Simulation summary

Crystal; Symmetry; Theory; Result; expt.
Cd2SiO4; Fddd; LAK; bulk modulus 127 GPa; bulk modulus 119.5 GPa (by diffraction, on a single crystal)
Pd3Si; #62; r2SCAN-L; formation energy -0.53 eV per atom; formation enthalpy -253 kJ/mol (298 K)
Tl3AsSe3; #160; r2SCAN meta-GGA; volume 30.1 Å³ per atom; volume 28.50 Å³/atom (diffraction)
double perovskite Sr2YbNbO6; -; PBE+D3; spin moment of Yb 0.84 μB; -
LiN3; #12; PBE+D3; computed least direct gap 4.08 eV; -
rock-salt SrSe; -; r2SCANh; "highest phonon at Γ with LO-TO splitting 204 cm⁻¹; LO phonon at Γ 204 cm⁻¹"; zone-centre LO phonon 201 cm⁻¹
AlB2-type CrB2; -; HSE06 hybrid DFT; "elastic constant C33 394 GPa; elastic constant C44 169 GPa; elastic constant C66 271 GPa"; C33 343.3 GPa (single crystal, 300 K, rectangular parallelepiped resonance), C44 143.1 GPa (single crystal, 300 K, rectangular parallelepiped resonance), C66 233.2 GPa (single crystal, 300 K, rectangular parallelepiped resonance)
MnPd; #221; r2SCAN+D4; spin moment of Mn 4.10 μB; MnPd (P4/mmm): ordered moment 4.4 μB (for Mn, neutron diffraction)